Simulation summary

| Formula | Symmetry | System | Theory | Remark | Result | lab value |
|---|---|---|---|---|---|---|
| ordered In₀.₅Ga₀.₅N | P4̄m2 | - | DFT-LDA | - | average volume per atom 13.1 Å³/atom | - |
| Sr₂ZrTiO₆ | Amm2 | input structure: Amm2 (No. 38) | GGA-PBE | doubtful | hole eff. mass (directional harmonic avg.) 1.447 m_e | - |
| TaNb₂N₃ | R32 | (0001)-plane biaxial strain: -3% | PET-MAD-S 1.6 (machine-learned potential) | - | average volume per atom 10.3 Å³/atom | - |
| Pd | Im-3m | - | WC | - | N(E) within ~0.2 eV of EF 1.333 states/eV per atom; average Fermi velocity 4.622 10⁵ m/s | - |
| Tl₄Ga₄Se₆TeS | Amm2 | - | GGA-PBE | - | hole eff. mass (directional harmonic avg.) 0.703 m_e | - |
| HfSnS4 | P3m1 | -1% biaxial strain in the (0001) plane | PBE+D3(BJ) | - | theoretical E_gap 1.05 eV | - |
| NiH | Fm3̄m | - | r²SCAN | - | average Fermi velocity 4.474 10⁵ m/s | - |
| CSi₃ | P3m1 | (0001)-plane biaxial strain: -1% | GGA-PBEsol | - | average volume per atom 14.4 Å³/atom | - |
| CaTiO₃ | Pm3̄m | at the lattice parameters of PbTiO₃ | MACE-MPA-0 (machine-learned potential) | - | bulk modulus B 136 GPa | unstrained CaTiO3 (orthorhombic perovskite, Pnma): bulk modulus 170.9 GPa (single crystal, single-crystal XRD equation of state) |
| NaInBr₄ | P3m1 | - | optB88-vdW | without LO-TO splitting | ω_max(Γ) 172 1/cm | - |
| hcp Mg | P6₃/mmc | - | r²SCAN | doubtful | average Fermi velocity 9.251 10⁵ m/s | - |
| Li₂TaNbO₆ | R3 | (0001)-plane biaxial strain: +0.8% | HSE06@PBE | - | theoretical minimum direct energy gap 5.568 eV | - |
| ZnSnO₃ | C2/m | uniaxially strained by +3% along [001] | DFT-LDA | - | strain energy Es 3.424 meV atom⁻¹; uniaxial tensile stress (negative in compression) 3.370 GPa | - |
| Ca₂As | I4/mmm | - | GGA-PBE | - | density 3.098 g/cc; mean nearest-neighbour distance 3.014 Å; cell parameter a 4.578 Å; cell length c 15.86 Å; ⟨dNN⟩ (As site, 9-fold coordination) 3.192 Å | a = 4.63, c = 15.56 Å (tetragonal) |
| CrNbO4 | Pmn21 | - | PET-OMat-S (machine-learned potential) | - | bulk modulus B 92 GPa | CrNbO4 (alloy, P42/mnm): bulk modulus 180 GPa |
| KLaO₂ | R3̄m | - | PBEsol+D3(BJ) | - | hole eff. mass (directional harmonic avg.) 1.538 m_e | - |